formula & symmetry & case & theory & remark & result & experiment \\
\hline
HfTaGa6 & P4/mmm & - & DFT-r2SCAN & - & reflectivity for light of wavelength 450 nm 61 %; reflectivity for light of wavelength 550 nm 54 %; reflectivity for light of wavelength 633 nm 52 %; reflectivity for light of wavelength 650 nm 52 % & - \\
Ca3Fe2O5Cl2 & I4/mmm & - & DFT-HSE06 & - & calculated bandgap 3.68 eV & optical gap = 2.08 eV (from a direct-gap Tauc fit, at an unstated temperature, by optical absorption) \\
BaPt3Al5 & Cmcm & - & DFT-r2SCAN & - & density of states at the Fermi energy 0.37 per eV per atom & - \\
C10H16Cl2N4 & C2/c & - & r2SCAN+rVV10 & - & bulk modulus K 15 GPa & - \\
ZnH4C4O4 & C2 & - & DFT-r2SCAN & - & ΔE$_{hull}$ 102 meV per atom; crystal binding energy relative to isolated atoms 4.86 eV/atom; D$_{calc}$ 2.21 g/cm³ & - \\
Ag5In2F12 & C2/m & - & DFT-r2SCAN & - & electron effective mass m$_{n}$* (density of states) 8.7 m_e; N$_{c}$ at 300 K 6.5e+20 cm^-3; gap to the next-higher conduction band in the same spin channel 0.65 eV; valence-band hole effective mass 2.0 m_e; density of states effective mass of holes 6.9 m_e; 300 K effective density of valence-band states N$_{V}$ 4.6e+20 cm^-3 & - \\
N$_{3}$SrW & No. 12 & - & DFT-r2SCAN & - & electron effective mass m$_{n}$* (density of states) 2.1 m_e; N$_{c}$ at 300 K 7.9e+19 cm^-3; energy separation to the next conduction band 0.65 eV; valence-band hole effective mass 1.9 m_e; density of states effective mass of holes 4.2 m_e; 300 K effective density of valence-band states N$_{V}$ 2.2e+20 cm^-3 & - \\
C$_{4}$H$_{16}$Cl$_{4}$CuN$_{2}$O$_{2}$ & No. 15 & - & r2SCAN+rVV10 & - & mean Bader atomic volume of nitrogen 10.1 Å³; mean Bader atomic volume of hydrogen 4.1 Å³; mean Bader atomic volume of copper 13.2 Å³; mean Bader atomic volume of carbon 7.9 Å³; mean Bader atomic volume of oxygen 20.5 Å³; mean Bader atomic volume of chlorine 30.8 Å³ & - \\
Br$_{9}$Cs$_{3}$KV$_{2}$ & No. 12 & - & DFT-HSE06 & - & calculated min. direct gap 0.82 eV & - \\
CdCs$_{2}$Np$_{2}$Se$_{6}$ & No. 12 & - & DFT-HSE06 & - & calculated bandgap 2.23 eV & - \\
ordered Rb$_{2}$AgSb$_{0.5}$As$_{0.5}$ & No. 38 & - & r2SCAN+rVV10 shifted to the HSE06 gap & - & long-wavelength index of refraction 2.55; optical dielectric constant 6.51; index of refraction at 589 nm 3.15; optical anisotropy Δn in the long-wavelength limit 0.389; Δn(589 nm) 0.682; direct-transition absorption onset at α = 1 × 10⁴ cm⁻¹ 2.30 eV & - \\
Ga$_{2}$Ir$_{2}$Li$_{2}$TiZn & No. 115 & - & DFT-r2SCAN & - & reflectivity for light of wavelength 450 nm 51 %; reflectivity for light of wavelength 550 nm 52 %; reflectivity for light of wavelength 633 nm 45 %; reflectivity for light of wavelength 650 nm 43 % & - \\
Pd5Au7 & C2/m & - & DFT-r2SCAN & - & absorption cross section per unit volume of a small sphere in water from 400 to 700 nm 20 μm²/μm³; absorption cross section per unit volume of a small sphere in water from 700 to 1350 nm 4.8 μm²/μm³ & - \\
Ni$_{3}$O$_{24}$P$_{6}$Sn$_{2}$V & No. 146 & - & r2SCAN+U shifted to the HSE06 gap & - & calculated absorption onset relative to the band gap 0.11 eV; direct-transition absorption onset at α = 10 × 10⁴ cm⁻¹ 3.41 eV; α$_{dir}$(589 nm) 0.00 per μm; η$_{max}$ of an ideal 0.5 μm thick solar cell (direct transitions only) 5.9 % & - \\
Li$_{2}$MnSe$_{4}$Si & No. 31 & - & DFT-r2SCAN & - & electron effective mass 1.80 m_e & - \\
C$_{16}$H$_{8}$F$_{6}$O$_{2}$ & No. 14 & - & r2SCAN+rVV10 shifted to the HSE06 gap & - & n(589 nm) at 9° from c 1.74; n$_{b}$(589 nm) 1.97; refractive index at 589 nm nearly normal to the bc plane 2.08 & - \\
CoCuNi$_{6}$ & No. 123 & - & DFT-r2SCAN & - & bulk modulus K 212 GPa & - \\
CaCs$_{4}$Np$_{3}$O$_{12}$ & No. 229 & 237Np Mössbauer resonance & DFT-r2SCAN & - & δ(Np) relative to NpAl$_{2}$ -56 mm/s & - \\
ErAs (erbium arsenide) & No. 225 & - & DFT-r2SCAN & metallic, and in good metals electrons carry most of the heat & Pugh's ductility index (B/G) 1.39; compressional wave velocity 4.46 km s⁻¹; shear wave velocity 2.70 km s⁻¹; mean acoustic wave velocity 2.98 km s⁻¹; Θ$_{D}$ 309 K; κ$_{L}$,min 0.66 W m-1 K-1 & - \\
C$_{17}$H$_{11}$NO$_{4}$ & No. 2 & - & r2SCAN+rVV10 & - & ΔE$_{hull}$ 210 meV per atom; crystal binding energy relative to isolated atoms 5.46 eV/atom; D$_{calc}$ 1.60 g/cm³ & - \\
C$_{3}$Ti$_{4}$V$_{2}$Zn$_{3}$ & No. 15 & - & DFT-r2SCAN & - & density of states at the Fermi energy 0.46 per eV per atom & - \\
PtRh$_{2}$Sr$_{6}$ & No. 162 & - & DFT-r2SCAN & - & atomic volume 36.1 A^3/atom & - \\
S$_{4}$SnTe & No. 10 & - & DFT-r2SCAN & - & r2SCAN band gap before spin-orbit correction 0.89 eV & - \\
BaOSr$_{2}$ & No. 227 & - & r2SCAN+rVV10 & - & calculated bandgap 0.00 eV & - \\